Calculated properties

1. Hg2GeSe4 (I-42m, no. 121): r²SCAN average volume per atom 29 Å³ per atom; vs measured: Hg2GeSe4 (I-4): volume 25.93 Å³/atom (diffraction)
2. YGaO3 (P4mm): rev-vdW-DF2 incompressibility 117 GPa
3. Pb3PtBa (I4mm, no. 107): PET-OMat-S (machine-learned potential) incompressibility 49 GPa
4. Mn3Ir4 (I4/mmm): GGA-PBEsol D_calc 17.59 g/cm³, ⟨d_NN⟩ 2.533 Å, lattice parameter a 2.638 Å, c 25.34 Å, average Mn-site bond length (12 nearest neighbors) 2.565 Å
5. Ru4WTi5 (P4/mmm, no. 123), on the lattice of V5WRu4: PET-OMat-S (machine-learned potential) stiffness matrix element C44 103.7 GPa, VRH Poisson's ratio 0.316, polycrystalline longitudinal sound velocity 6.620 km/s, shear sound speed (polycrystalline) 3.433 km/s, Θ_D (elastic) 476.9 K
6. Al2AgNi (Fm-3m, no. 225): HSE average volume per atom 14 Å³ per atom
7. Ir7Ru (Fm-3m, no. 225): LDA mean density of states in a window of roughly ±0.2 eV centred on E_F 0.988 states/eV per atom
8. CoCaF5 (C2/m, no. 12), -3% biaxial strain in the (001) plane: GGA-PBEsol total magnetic moment per atom 0.0 μ_B/atom
9. HfSnK2Se4 (P2/m, no. 10), P2/m order with 46% unlike pairs: r²SCAN average volume per atom 28 Å³ per atom
10. Ti2Ni2SiGe (P21/m), at 8 GPa: LDA (remark: doubtful: the average over energy may be far from the value at the Fermi level itself, and can even change the other way) mean density of states in a window of roughly ±0.4 eV centred on E_F 0.523 states/eV per atom
11. PbInPt10 (Pmmm, no. 47): PET-MAD-S 1.6 (machine-learned potential) G_H 42.63 GPa, polycrystalline Young's modulus (Hill) 118.7 GPa, VRH Poisson's ratio 0.393, polycrystalline longitudinal sound velocity 3.533 km/s, shear sound speed (polycrystalline) 1.486 km/s, Θ_D (elastic) 197.4 K
12. I2Br (C2, no. 5), +1% uniaxial strain along [100], other dimensions held: HSE06+D3 (remark: doubtful: it relaxed to a cell whose proportions differ from the given one's by over 8%) calculated band gap 2.3 eV
13. Cd3Zn4SSe6 (Cm), +1.5% uniaxial strain along [010], other dimensions held: HSE ⟨d_NN⟩ 2.495 Å, shortest bond length from Se to its first coordination sphere 2.462 Å, first-shell Se bond distance (max.) 2.662 Å
14. ordered In0.8Ga0.2P0.8Sb0.2 (Imm2, no. 44): r²SCAN average volume per atom 26 Å³ per atom
15. ZrSPo (Pnma, no. 62), +3% uniaxial strain along [100], other dimensions held: vdW-DF2 total energy per atom referenced to zero strain 5.561 meV/atom, uniaxial stress (tension positive) 1.930 GPa
16. MnPt2Fe (Pmmm, no. 47): HSE (remark: not the ground state; doubtful: it relaxed to a cell whose proportions differ from the given one's by over 8%) E_form -0.6 eV per atom